Simulation summary

TiMo3SSe7 (No. 8), external pressure of 4 GPa by GFN1-xTB (tight binding) → cell volume per atom 18.4 Å3/atom
C6H8O4 (No. 1), external pressure of 3 GPa by rVV10 → cell volume per atom 7.7 Å3/atom [expt.: C6H8O4 (P1) at ambient pressure: volume = 9.21 Å³/atom (293 K, diffraction)]
intermetallic Ta3W4 (No. 160) by EAM (force field) → cell volume per atom 16.7 Å3/atom
C2H4N2Se2 (No. 14), external pressure of 0.5 GPa by PET-OMAD-S+D3(BJ) (machine-learned potential) → cell volume per atom 11.6 Å3/atom
intermetallic Nb3Mn5Co3Zn (No. 156) by r2SCAN meta-GGA (remark: doubtful) → cell volume per atom 13.3 Å3/atom
intermetallic Sr2Ir (No. 12) by HSE12s+SOC → cell volume per atom 32.5 Å3/atom
magnesium silver fluoride (Mg2AgF5) (No. 63), (001)-plane biaxial strain: +1% by r2SCAN meta-GGA → cell volume per atom 12.5 Å3/atom
zirconium palladium indium phosphide (Zr2Pd2InP) (No. 122) by mBEEF → cell volume per atom 19.5 Å3/atom
samarium nickel ruthenium germanide (SmNiRuGe2) (No. 119) by r2SCAN meta-GGA → cell volume per atom 17.5 Å3/atom
sodium aluminum cobalt oxide (Na2AlCoO4) (No. 10) by r2SCAN meta-GGA → cell volume per atom 9.3 Å3/atom
Ag15P4S16Cl3 (No. 220), (110)-plane biaxial strain: +1.5% by DFT (PBEsol) (remark: doubtful: the cells may differ in a second way, such as a distortion that only some of them made, so their differences needn't come from the stated change) → cell volume per atom 20.7 Å3/atom [expt.: unstrained Ag15P4S16Cl3 (I-43d): volume = 21.49 Å³/atom (diffraction)]
ZnSnHg4S2Se4 (Cm) by PET-OMat-S (machine-learned potential) → cell volume per atom 29.0 Å3/atom
Mn2AlB2 MAB phase (Cmmm), +1% uniaxial strain along [001] by r2SCAN meta-GGA → cell volume per atom 9.0 Å3/atom [expt.: unstrained Mn2AlB2 (Cmmm): volume = 9.35 Å³/atom (diffraction)]
Zn2SnSiBi4 (I-4) by r2SCAN meta-GGA → cell volume per atom 32.6 Å3/atom
InB7P6As2 (No. 156) by r2SCAN+D3(BJ) → cell volume per atom 13.5 Å3/atom
C6H14N4O4S2 (No. 2), external pressure of 2 GPa by HSE06+D3 → cell volume per atom 9.0 Å3/atom [expt.: C6H14N4O4S2 (P-1) at ambient pressure: volume = 10.37 Å³/atom (100 K, diffraction)]
Cd4GeSiO8 (No. 10), (010)-plane biaxial strain: +1.6% by HSE06 hybrid DFT → cell volume per atom 11.4 Å3/atom
ordered Ge1.5Si0.5C (No. 8), external pressure of 5 GPa by r2SCAN meta-GGA → cell volume per atom 14.2 Å3/atom
calcium gold zinc antimonide (Ca3Au2Zn2Sb4) (No. 164) by SG4 → cell volume per atom 24.8 Å3/atom
Cu2Ga4S6IBr (No. 1), external pressure of 4.5 GPa by r2SCAN meta-GGA → cell volume per atom 20.5 Å3/atom
BaRhSeO6 (No. 149) by r2SCAN meta-GGA → cell volume per atom 14.3 Å3/atom
Mo4Cu3 (Fmmm), +1.2% uniaxial strain along [001] by PET-OMAD-S (machine-learned potential) → cell volume per atom 13.8 Å3/atom
intermetallic Co3Ni4 (No. 139), ε_[001] = +1.6%, uniaxial by DFT (PBEsol) → cell volume per atom 10.4 Å3/atom
wadsleyite (dimagnesium silicate) (No. 74), external pressure of 20 GPa by r2SCAN meta-GGA → cell volume per atom 8.7 Å3/atom [expt.: Mg2SiO4 (Imma) at ambient pressure: volume = 9.62 Å³/atom (diffraction)]